As measured, VO2 (phase not stated) has a band gap of 0.67 eV (semiconducting state, below transition). We ran WC on rutile VO2 in P4_2/mnm (spins alternating (110) planes) and found that its calculated energy gap is 0.00 eV. We ran PBE0@PBE on InPO4 in Pnma (+2.4% uniaxial strain along [010], other dimensions held) and found that its calculated smallest direct gap is 5.578 eV. We ran rev-vdW-DF2 on MoHfSeTe3 in P3m1 (+2% biaxial strain in the (0001) plane, other dimensions held) and found that its density of states within about 0.2 eV of the Fermi energy is 0.240 states/eV per atom, its E(ε) − E(0) is 7.634 meV per atom and its mean biaxial stress (tension positive) is 2.477 GPa. We ran DFT-PBE on CuPt-ordered InGaAs2 in R3m (remark: without LO-TO splitting) and found that its highest Γ-point phonon frequency is 238 cm^-1. We ran optB88-vdW on CaZrRh2In10 in Pmmm (-3.6% uniaxial strain along [001], other dimensions held) and found that its density of states within about 0.4 eV of the Fermi energy is 0.406 states/eV per atom, its E(ε) − E(0) is 10.98 meV per atom and its uniaxial stress (tension positive) is -4.491 GPa. We ran GFN1-xTB (tight binding) on Sn3Si5 in R3m and found that its bulk elastic modulus is 66 GPa. When AlGaNP in P3m1 is calculated with MACE-MPA-0 (machine-learned potential), the atomic volume is 15.2 Å³ per atom. We ran DFT-PBEsol on FeMn2O3 in P-3m1 and found that its net spin moment is 2.12 μ_B/atom. When a sheet of ZrSSe (on the lattice of SnSSe) is calculated with DFT-PBE (remark: doubtful), the IP is 5.99 eV. We ran PBE+D3(BJ) on PtMoS4 in P-3m1 and found that its E_f is -0.41 eV per atom. When AlGaO3 in R3m (+1.6% biaxial strain in the (11-20) plane, other dimensions held) is calculated with TASK, the conduction-band effective mass is 0.34 m_0. We ran PET-OMAD-S (machine-learned potential) on TiGeSiO6 in P2 (-1% uniaxial strain along [010]) and found that its atomic volume is 16.7 Å³ per atom. When schuetteite (Hg3SO6) in P3_121 (+2.4% biaxial strain in the (0001) plane, other dimensions held) is calculated with r2SCAN+rVV10, the calculated energy gap is 0.69 eV. We ran PET-OMat-S (machine-learned potential) on Ti2NbC2Si in P-6m2 and found that its atomic volume is 12.5 Å³ per atom. When Na2Ag2Cl3Br in Pmm2 (on the lattice of Ag2Cu2Cl3Br) is calculated with DFT-PBE, the calculated smallest direct gap is 2.476 eV. When a 2D sheet of Ga2SeS is calculated with revPBE+D3(BJ) (remark: doubtful), the IP is 6.08 eV. As measured, Fe1.5Co1.5Si (alloy, Fm-3m) has a saturation moment per atom of 1.405 μB (1.8 K, SQUID magnetometry). When Co3Fe3Si2 in R3m is calculated with DFT-PBEsol, the net spin moment is 1.31 μ_B/atom. When BaLiTeF in P4/nmm is calculated with DFT (LDA), the atomic volume is 22.9 Å³ per atom. In experiments on unstrained GeTe (rhombohedral, R3m), the highest zone-centre phonon is 122 cm⁻¹ (A1 mode, Raman). When rhombohedral GeTe (+1.6% biaxial strain in the (0001) plane, other dimensions held) is calculated with DFT-PBE (remark: without LO-TO splitting), the highest Γ-point phonon frequency is 134 cm^-1. We ran DFT-PBE on AlGa2NSb2 in Imm2 and found that its density is 5.275 g cm⁻³, its mean nearest-neighbour distance is 2.348 angstrom, its a-axis length is 3.307 angstrom, its lattice parameter b is 4.319 angstrom, its c lattice constant is 18.68 angstrom and its average distance from the N site to its 4 nearest neighbors is 2.058 angstrom. We ran DFT-r2SCAN on Zr2LaNaO6 in P4/mmm and found that its E_f is -3.48 eV per atom. When GaIn2P2As in Imm2 (-0.75% biaxial strain in the (001) plane) is calculated with WC, the atomic volume is 24.3 Å³ per atom. When ZnCr2O4 in I41/amd is calculated with PBEsol+U, the net spin moment is 0.00 μ_B/atom. We ran PBE+D3(BJ) on MoWO4 in Cm (at 1 GPa) and found that its a-axis length is 9.946 angstrom, its lattice parameter b is 2.821 angstrom, its c lattice constant is 4.886 angstrom, its density is 8.442 g cm⁻³, its mean nearest-neighbour distance is 2.034 angstrom and its shortest Mo–neighbor distance in the first coordination shell is 2.043 angstrom.